First-principles data

1. diamond-cubic Ge (space group Fd-3m), at 6 GPa: PET-OMAD-S (machine-learned potential) volume per atom 21 Å^3/atom; vs measured: Ge (Fd-3m) at ambient pressure: volume 22.64 Å³/atom (298 K, diffraction)
2. hcp thallium: PBEsol volume per atom 28 Å^3/atom; vs measured: volume 28.04 Å³/atom (5 K, diffraction)
3. Ta₃VC₂ (space group P3m1): PET-MAD-S 1.6 (machine-learned potential) volume per atom 13 Å^3/atom
4. WGeSi (space group I4mm): PBEsol volume per atom 14 Å^3/atom
5. L11 PtCu: r2SCAN volume per atom 14 Å^3/atom
6. lanthanum aluminum germanide (LaAlGe) (space group I4₁md), +3.6% equibiaxial strain in (001): revPBE+D3(BJ) volume per atom 24 Å^3/atom; vs measured: unstrained LaAlGe (I41md): volume 23.23 Å³/atom (diffraction)
7. NbWC (space group P4/nmm): r2SCAN volume per atom 13 Å^3/atom
8. In₂AlSb₂As (space group I4̄m2): PET-OMAD-S (machine-learned potential) volume per atom 31 Å^3/atom